| compound | symmetry | case | functional | theoretical minimum direct band gap [eV] | experimental value |
|---|---|---|---|---|---|
| BiOCl | P4/nmm | at the lattice parameters of YOCl | vdW-DF-cx | 2.336 | unstrained BiOCl (P4/nmm): smallest direct gap = 3.5 eV (298 K, optical absorption) |
| Ti2PbSrO6 | P4/mmm | biaxial ε_∥ = +1.2%, (001) plane | hybrid DFT (HSE06) | 3.356 | - |
| Fe2BaS4 | P6_322 | - | DFT-PBEsol | 0.396 | - |
| Al3P2As | P3m1 | - | PBE0 | 3.988 | - |
| ordered PbHf0.5Ti0.5O3 | P4/mmm | - | PBE0 | 3.559 | - |
| quartz (SiO2) | P3_121 | +3% biaxial strain parallel to (11-20), zero out-of-plane strain | HSE03 | 7.158 | unstrained SiO2 (P42/mnm): optical gap = 8.75 eV (single crystal, 290 K, optical absorption threshold) |
| ordered AlTe0.25Se0.5S0.25 | - | freestanding sheet | WC | 1.578 | - |
| GeSiN2O | Cm | - | hybrid DFT (HSE06) | 5.496 | - |